When LiCdAuSn (space group F-43m) (on the lattice of LiInAuSn) is calculated with DFT (PBEsol) (remark: doubtful), the mean carrier speed at the Fermi energy is 9.799 10⁵ m/s. When PbZrO3 (space group P4mm) is calculated with DFT-LDA, the effective mass of electrons is 0.32 m0. We ran DFT (PBE) on O9 Pb3 Ti2 Zr1 (space group P4mm, No. 99) and found that its unit-cell parameter a is 3.924 Å, its lattice parameter c is 14.00 Å, its density is 7.341 g/cm³, its mean nearest-neighbour distance is 2.038 Å, its shortest Zr–neighbor distance in the first coordination shell is 1.934 Å and its d_max from Zr to its first coordination shell is 2.073 Å. When S1 Se1 Te1 Zn3 (space group P3m1, No. 156) is calculated with PW91, the softest optical mode frequency at q = 0 (negative if unstable) is 31.42 1/cm. We ran DFT-LDA on Nb2VN3 (space group P-6m2) and found that its density of electronic states g(E) within roughly 0.2 eV on either side of the Fermi level is 0.155 states/eV per atom. Measurements on TiN (Fm-3m) find a volume of 9.51 Å³/atom (diffraction). When osbornite (titanium mononitride) is calculated with DFT-LDA, the cell volume per atom is 9 A^3/atom. We ran PET-OMat-S (machine-learned potential) on C3 Mo1 Ta2 (space group C2/m, No. 12) (+1.5% strain along [001], no Poisson relaxation) (remark: doubtful: the cells may differ in a second way, such as a distortion that only some of them made, so their differences needn't come from the stated change) and found that its total energy per atom referenced to zero strain is 3.011 meV per atom and its axial stress under uniaxial loading (tensile positive) is 6.429 GPa. When 2H delafossite copper(I) aluminate (biaxial ε_∥ = -3.6%, (0001) plane) is calculated with DFT (PBE), the total energy per atom referenced to zero strain is 30.11 meV per atom and the average in-plane stress (tensile positive) is -14.07 GPa. We ran DFT (PBEsol) on ordered TiSi0.5Ge0.5 (space group Pmmm, No. 47) and found that its unit-cell parameter a is 3.628 Å, its unit-cell parameter b is 3.769 Å, its lattice parameter c is 4.346 Å, its density is 5.490 g/cm³, its mean nearest-neighbour distance is 2.615 Å and its shortest Ti–neighbor distance in the first coordination shell is 2.615 Å. When TiAl (titanium aluminide) (space group P4/nmm, No. 129) (uniaxial strain ∥ [100]: -1.5%) is calculated with DFT (PBEsol), the density of electronic states g(E) within roughly 0.2 eV on either side of the Fermi level is 0.912 states/eV per atom, the mean carrier speed at the Fermi energy is 2.690 10⁵ m/s, the total energy per atom referenced to zero strain is 2.124 meV per atom and the axial stress under uniaxial loading (tensile positive) is -2.695 GPa. We ran HSE06@PBE on ordered K1.5Na0.5WO3 (space group P-3, No. 147) and found that its theoretical E_g (direct) is 3.252 eV. When Hf3 Ni2 Si3 (space group Cmcm, No. 63) (biaxial ε_∥ = +0.5%, (001) plane) is calculated with r2SCAN meta-GGA, the density of electronic states g(E) within roughly 0.4 eV on either side of the Fermi level is 0.441 states/eV per atom. When Cd3 S1 Te2 (space group Cm, No. 8) (biaxial ε_∥ = +1.2%, (001) plane) is calculated with HSE06@PBE, the theoretical bandgap is 0.9 eV. When Ca1 I1 N1 Na2 (space group P4/mmm, No. 123) is calculated with DFT (PBE), the cell volume per atom is 23 A^3/atom. We ran MACE-MPA-0 (machine-learned potential) on MgAl5 (space group P2/m) and found that its cell volume per atom is 17 A^3/atom. We ran DFT (PBEsol) on Zn2HfSnO6 (space group R3) and found that its theoretical bandgap is 2.6 eV.